Computed values

La5As4Bi (No. 139), neutral La vacancy (VLa) (next to 5 As and 1 Bi), 30-atom cell, from the pure elements / PET-OMat-S (machine-learned potential) / formation energy: 4.9 eV
Sn2BaRb2Se4 (No. 12) / WC (remark: doubtful: it includes the strain energy of another functional's geometry) / formation energy: -1.1 eV per atom
LaKS2 (No. 166) / GW (G0W0@HSE06) / calculated widest gap near the Fermi level: 4.460 eV / calculated gap between filled and empty levels: 4.460 eV [experiment: LaKS2 (R-3m): optical gap 3.82 eV (at room temperature, from the photoluminescence excitation spectrum, on a lightly Eu-doped single crystal)]
rock-salt InSe (001), 17.4 Å film / PBEsol / calculated band gap: 0.0 eV [experiment: bulk InSe (layered bulk crystal, polytype not specified, R3m): band gap 1.35 eV (optical transmission)]
NbW2ReSe8 (Imm2), neutral Re-on-W antisite, 24-atom cell / r2SCAN+D3(BJ) / mean outward shift of the defect site's first shell of neighbours: -0.011 Å / largest shift of a host atom: 0.092 Å
Ag5Pt5Sr2 (No. 47) / r²SCAN / density of states within about 0.4 eV of the Fermi level: 0.344 states/eV per atom
AlNiCuTi (No. 216) / r²SCAN / density of states within about 0.4 eV of the Fermi level: 0.489 states/eV per atom
Sn2Hf2S3Se5 (No. 156), neutral Se-on-Sn antisite (SeSn) (next to 6 Se), 36-atom cell / r2SCAN+D3(BJ) / mean outward shift of the defect site's first shell of neighbours: -0.035 Å / largest shift of a host atom: 0.040 Å